Simulation summary

| Crystal | Space group | System | Functional | Remark | Result | measured |
|---|---|---|---|---|---|---|
| GeS2 (germanium(IV) sulfide) | I41/amd | - | HISS | - | atomic volume 21 A^3/atom | GeS2 (I-42d): volume 22.88 Å³/atom (diffraction) |
| ordered Rb0.5K1.5NaAs | P3m1 | - | vdW-DF-cx | doubtful: the gap is so narrow that the bands may be inverted | electron effective mass 0.10 m_e | - |
| Y3ZnAl2 | P4/mmm | - | SG4 | - | density of states N(E) averaged over approximately E_F ± 0.4 eV 0.551 states/eV per atom | - |
| ordered Zn1.5Hg0.5WO4 | P1 | - | r²SCAN | - | atomic volume 14 A^3/atom | - |
| Ca3Te2Se | Immm | - | PBEsol | - | isotropic aggregate V_S 2.547 km s⁻¹; Debye temperature Θ_D from the average sound velocity 273.1 K | - |
| K2PbSnBi2 | P3m1 | - | HSE06 | without LO-TO splitting | highest optical phonon frequency at Γ 150 1/cm | - |
| ordered In0.5Al0.5As0.25P0.75 | P3m1 | - | rev-vdW-DF2 | - | atomic volume 24 A^3/atom | - |
| ordered Ag2PbSTe1.5Se0.5 | P1 | - | LDA | - | density of states N(E) averaged over approximately E_F ± 0.4 eV 0.496 states/eV per atom | - |
| KMnSe2 | I-4m2 | - | HSE06 | doubtful: it relaxed to a cell whose proportions differ from the given one's by over 8% | atomic volume 28 A^3/atom | - |
| RhNiCuSi | F-43m | - | PBEsol | - | lowest zone-center optical phonon frequency (negative if imaginary) 182.5 1/cm | - |
| HgZnCdSe3 | Cc | - | r²SCAN | without LO-TO splitting | highest optical phonon frequency at Γ 207 1/cm | - |
| ZnHfN2 | I41/amd | - | r²SCAN | - | mass density 10.01 g/cc; mean nearest-neighbour (NN) spacing 2.179 angstrom; cell length a 4.342 angstrom; lattice constant c 9.576 angstrom; shortest Zn nearest-neighbor distance 2.179 angstrom | - |
| FrCs2I3Cl6 | C2/m | - | PBEsol | - | largest normal-mode wavenumber at the simulation cell's Brillouin-zone center 264.5 1/cm; mixing enthalpy with respect to R-3m FrICl2 and R-3m CsICl2 0.137 meV/atom | - |
| ordered PbS0.5Se0.5 | C2/m | - | r2SCAN+rVV10+SOC | - | atomic volume 27 A^3/atom | - |
| Mg2OS | Pmmn | at 6 GPa | HSE06 | - | calculated E_g 4.3 eV | - |
| Sr2GeTe2F2 | P-4m2 | - | PET-MAD-S 1.6 (machine-learned potential) | doubtful: the cell is unstable against strain in DFT | elastic stiffness coefficient c11 78.51 GPa; elastic stiffness coefficient c12 24.21 GPa; elastic stiffness coefficient c13 34.30 GPa; elastic stiffness coefficient c33 64.06 GPa; elastic stiffness coefficient c44 -59.14 GPa | - |